Computed values

InTe (C2/m) | HSE06@PBE (remark: doubtful: the step to a band edge, which was taken from another method's bands, may not hold here) | computed smallest direct gap: 0.610 eV [experiment: InTe (tetragonal TlSe-type, I4/mcm): band gap 0.4 eV (77 K, scanning tunnelling spectroscopy)]
Co₂PF (R3̄m) | PBEsol | mean density of states in a window of roughly ±0.2 eV centred on E_F: 0.711 states/eV per atom | avg. Fermi velocity v_F: 2.651 10⁵ m/s
ScAlN₂ (R3̄m), +2% biaxial strain in the (0001) plane, other dimensions held | LDA (remark: doubtful) | energy difference ΔE with respect to the unstrained lattice: 13.96 meV per atom
Mg₄ZrTiO₈ (C2/m) | PBEsol | cell length a: 10.50 angstrom | lattice parameter b: 5.991 angstrom | c-axis length: 6.133 angstrom | crystallographic density D_x: 3.844 g/cc | nearest-neighbor distance averaged over all atoms: 1.988 angstrom | conventional unit cell angle β: 125.3 °